DFT results

HSE12s predicts that elemental chlorine (Pbca, #61) (external pressure of 4 GPa) has a calculated E_g (direct) of 3.734 eV and a hole effective mass (harmonic mean over directions) of 1.888 m_0.
PET-OMat-S (machine-learned potential) predicts that PbAu2 (Fm-3m, #225) has a volume per atom of 26 Å³/atom. In the lab, PbAu2 (Fd-3m) shows a volume of 20.75 Å³/atom (diffraction).
DD-PBE0 predicts that PbZrSr2O6 (P2_1/c, #14) has a calculated E_g (direct) of 4.266 eV.
SCAN predicts that purple gold (AuAl2) (ε_biax = +2% in the (111) plane) has a volume per atom of 18 Å³/atom. As measured, unstrained AuAl2 (Fm-3m) has a volume of 18.00 Å³/atom (diffraction).
HSE06 hybrid DFT predicts that InCsSe3 (Cc, #9) has an enthalpy of formation of -0.9 eV/atom.
OFR2 gives WAlInO6 (P-31c, #163) (ε_biax = +2.4% in the (11-20) plane) a calculated band gap of 2.5 eV.
r2SCAN meta-GGA predicts that CdCoFe14 (Cmmm, #65) (ε_biax = -1.2% in the (001) plane) has a magnetic moment of 2.4 μB per atom.
EAM (force field) predicts that Co2Pd3Ni (C2/m) has a wavenumber of the lowest-lying optical phonon at the Brillouin zone centre (negative if imaginary) of 103.8 cm⁻¹.
HSE06 hybrid DFT gives wurtzite-stannite Cu2CdGeS4 (Pmn21) (-1% biaxial strain in the (010) plane) a cell parameter a of 7.659 angstrom, a lattice constant b of 6.645 angstrom, a c lattice constant of 6.253 angstrom, a density ρ of 4.596 g/cm3, an average nearest-neighbour interatomic distance of 2.283 angstrom and a shortest S nearest-neighbour distance of 2.223 angstrom. In experiments on Cu2CdGeS4 (Pmn21), a = 7.692, b = 6.555, c = 6.299 Å (diffraction, on the paper's own axes). In experiments on unstrained Cu2CdGeS4 (orthorhombic, Pmn21), the density is 4.6 g/cm³ (calculated from X-ray cell).
HSE06 hybrid DFT gives MgPbSnTe3 (P3m1) (-1.5% uniaxial strain along [0001]) a calculated E_g (direct) of 0.876 eV, an E(ε) − E(0) of 1.050 meV atom⁻¹ and a uniaxial stress σ (positive in tension) of -0.710 GPa.
WC predicts that GaInRb2As2O (Cm, #8) (external pressure of 2 GPa) (remark: doubtful) has a hole effective mass (harmonic mean over directions) of 0.338 m_0.
DFT-LDA predicts that SnWS2Se2 (R3m, #160) (remark: doubtful: it includes the strain energy of another functional's geometry) has an enthalpy of formation of -0.4 eV/atom.
r2SCAN meta-GGA predicts that LuNiPb (P63mc) has an average DOS within approximately ±0.2 eV of the Fermi level of 0.705 states/eV per atom.
r2SCAN meta-GGA predicts that SnSb2O6 (C2/c, #15) has an average distance from the Sb site to its 6 nearest neighbors of 2.008 angstrom.
GGA-PBEsol predicts that GaCu2CoSc4 (R-3m, #166) has an incompressibility of 103 GPa.
r2SCAN meta-GGA gives CsPrS2 (R-3m) (at 1 GPa) a magnetic moment of 0.5 μB per atom.